First-principles data

| Crystal | Symmetry | System | Theory | Remark | Result | measured |
|---|---|---|---|---|---|---|
| Au3TaSe4 | P-43m | - | GGA-PBEsol | doubtful | mean electronic relative permittivity 8.703; long-wavelength refractive index (mean over directions) 2.950 | - |
| BaCuGa2 | R-3m | - | r²SCAN | - | density of states within about 0.2 eV of the Fermi level 0.661 states/eV per atom; mean Fermi velocity 4.810 10⁵ m/s; Drude plasma energy (mean over directions) 4.909 eV; Drude plasma energy (in the basal plane) 5.500 eV; Drude plasma energy (along c) 3.433 eV; resistivity times mean free path, ρλ (mean over directions) 13.58 10⁻¹⁶ Ω m² | - |
| ZrPt2Zn | P4/mmm | - | GGA-PBEsol | - | elastic constant C13 156.4 GPa; elastic constant C33 296.8 GPa; elastic constant C44 43.00 GPa; Poisson's ratio (Hill average) 0.372; longitudinal speed of sound in a polycrystal 4.325 km/s; transverse speed of sound in a polycrystal 1.952 km/s | - |
| Mg2AlSn | I4/mmm | - | GGA-PBEsol | - | resistivity times mean free path, ρλ (mean over directions) 8.007 10⁻¹⁶ Ω m²; resistivity times mean free path, ρλ (in the basal plane) 7.401 10⁻¹⁶ Ω m²; resistivity times mean free path, ρλ (along c) 9.573 10⁻¹⁶ Ω m²; Poisson's ratio (Hill average) 0.328; longitudinal speed of sound in a polycrystal 4.491 km/s; transverse speed of sound in a polycrystal 2.272 km/s | - |
| W | Ibam | - | GFN1-xTB (tight binding) | - | volume 18 Å³/atom | W (Im-3m): volume = 15.85 Å³/atom (298 K, diffraction) |
| In2Ga5N7 | I-4m2 | - | PET-OMAD-S (machine-learned potential) | - | elastic constant C44 104.9 GPa; Poisson's ratio (Hill average) 0.293; Vickers hardness (empirical estimate) 11.85 GPa; longitudinal speed of sound in a polycrystal 6.454 km/s; transverse speed of sound in a polycrystal 3.493 km/s; elastic Debye temperature 500.4 K | - |
| VCu | Pmma | same cell size and shape as VPt | WC | - | density of states within about 0.2 eV of the Fermi level 1.079 states/eV per atom; mean Fermi velocity 2.676 10⁵ m/s | - |
| BaMg2Cu2 | I4/mmm | - | HSE | - | formation energy 0.0 eV/atom | - |
| Ga2NSb | Pmc2_1 | pressure: 2 GPa | r²SCAN | - | lattice constant a 3.665 Å; lattice constant b 6.563 Å; lattice constant c 6.095 Å; density 6.235 g/cm³; mean distance to the nearest neighbour 2.148 Å; shortest distance from N to its first shell of neighbours 1.968 Å | - |
| Pb3Mg2Se2Te3 | Imm2 | - | r2SCAN+rVV10 | - | volume 29 Å³/atom | - |
| CoPt2Cu | Pmmm | - | r²SCAN | - | lowest optical phonon at the zone centre (negative if imaginary) 81.90 cm⁻¹ | - |
| Cu2ZnSnSeSTe2 | Cm | - | MACE-MPA-0 (machine-learned potential) | - | formation energy -0.3 eV/atom | - |